Simulation summary

Compound, Symmetry, System, Method, Remark, Result, observed
tetragonal CuMgO2, P4mm, -, DFT-LDA, doubtful, enthalpy of formation -1.54 eV per atom, -
cubic Pt3Gd, Pm-3m, -, GGA-PBEsol, -, mean density of states in a window of roughly ±0.2 eV centred on EF 0.669 states/eV per atom; average vF 4.153 10⁵ m/s; spin polarization ratio near the Fermi energy -2.79 %; isotropic shear modulus μ (Hill approximation) 80.37 GPa; Hill-averaged Young's modulus 211.9 GPa; single-crystal elastic constant C11 277.2 GPa, -
trigonal Hg3SSeTe, P3m1, -, r²SCAN, -, mean atomic volume 30.2 Å3/atom, -
trigonal TaLi2O2, P-3m1, +3% [010]/[100] shear strain, PET-OMAD-S (machine-learned potential), -, strain energy per atom 0.888 meV/atom; tangential stress 1.077 GPa, -
trigonal ordered Si0.5Ge0.25Sn0.25, P3m1, uniaxial strain ∥ [1-100]: -2.25%, WC, -, mean density of states in a window of roughly ±0.2 eV centred on EF 0.127 states/eV per atom; strain energy per atom 3.212 meV/atom; tension-positive uniaxial stress -1.823 GPa, -
rhombohedral PdPtNa4, R-3m, -, GGA-PBEsol, doubtful, single-crystal elastic constant C44 10.00 GPa; Poisson's ratio (Hill) 0.321; longitudinal acoustic velocity (polycrystalline average) 2.857 km s⁻¹; transverse sound velocity vt of the polycrystalline aggregate 1.466 km s⁻¹; elastic Debye temperature θD 165.6 K, -
tetragonal Cu2CdO3, I-4m2, -, MACE-MPA-0 (machine-learned potential), doubtful: it relaxed to a cell whose proportions differ from the given one's by over 8%, isotropic shear modulus μ (Hill approximation) 21.34 GPa; Hill-averaged Young's modulus 59.41 GPa; single-crystal elastic constant C11 192.3 GPa; single-crystal elastic constant C12 100.2 GPa; single-crystal elastic constant C13 98.96 GPa; single-crystal elastic constant C33 79.53 GPa, -
orthorhombic BWO (Bi2WO6), Aea2, uniaxial strain ∥ [001]: +1.6%, SevenNet-0 (machine-learned potential), -, mean atomic volume 14.7 Å3/atom, "unstrained Bi2WO6 (Pca21): volume = 13.53 Å³/atom (296 K, diffraction)"
orthorhombic tridymite (silicon dioxide), C2221, -, PBE0@PBE, -, calculated direct band gap 8.192 eV, "SiO2 (P42/mnm): optical gap = 8.75 eV (single crystal, 290 K, optical absorption threshold)"
orthorhombic TaMo2TiS8, Pmm2, -, GFN1-xTB (tight binding), doubtful: it relaxed to a cell whose proportions differ from the given one's by over 8%, mean atomic volume 17.2 Å3/atom, -
wurtzite GaN, P63mc, "+2.4% biaxial strain in the (11-20) plane, other dimensions held", GGA-PBE, -, lowest zone-center optical phonon frequency (negative if imaginary) 137.6 cm^-1, -
AlB2-type tantalum diboride, P6/mmm, under biaxial strain of +0.75% in the (0001) plane, GGA-PBE, -, cell parameter a 3.121 Å; lattice constant c 3.305 Å; ρ 12.07 g/cm³; mean nearest-neighbour distance 2.016 Å; min. Ta–1NN distance 2.445 Å; distance from tantalum to the furthest atom in its first coordination sphere 2.445 Å, "unstrained TaB2 (hexagonal, P6/mmm): a = 3.078 Å, density = 12.54 g/cm³ (theoretical density from lattice)"
MoReS2Se2, P-6m2, +1.2% biaxial strain in the (0001) plane, PBE+D3(BJ), -, cell parameter a 3.188 Å; lattice constant c 12.39 Å; ρ 7.676 g/cm³; mean nearest-neighbour distance 2.471 Å; min. Se–1NN distance 2.530 Å; distance from selenium to the furthest atom in its first coordination sphere 2.530 Å, -
monoclinic indium monoselenide, C2/m, under an applied pressure of 1.5 GPa, PBE+D3(BJ), without LO-TO splitting, highest optical phonon frequency at Γ 217 cm^-1, "InSe (γ (3R), R3m) at ambient pressure: highest zone-centre phonon = 225 cm⁻¹ (single crystal, A1 nonpolar mode, Raman scattering)"
vanadium diselenide (VSe2), -, "2D sheet, +1% uniaxial strain along the shortest lattice vector", GGA-PBE, not the ground state; doubtful, total magnetic moment per atom 0.21 μ_B/atom, -
rhombohedral ordered Sc0.75In0.25N, R-3m, uniaxial strain ∥ [1-100]: +3.6%, GGA-PBEsol, -, hole eff. mass (directional harmonic avg.) 0.393 m0, -